SrZnO₂ (strontium zincate) (space group R3̄m) by vdW-DF-cx => volume per atom 18.6 Å^3/atom [measured: SrZnO2 (Pnma): volume 13.90 Å³/atom (diffraction)]
Y₂RhSi₂ (yttrium rhodium silicide) (space group C2/m) by r2SCAN => formation energy from the elements -1.04 eV/atom
Cd4S3Se (space group Cm) by PBE0 => calculated E_gap 2.34 eV
SnGe4C (space group I-4m2) by PET-OMAD-S (machine-learned potential) => volume per atom 20.3 Å^3/atom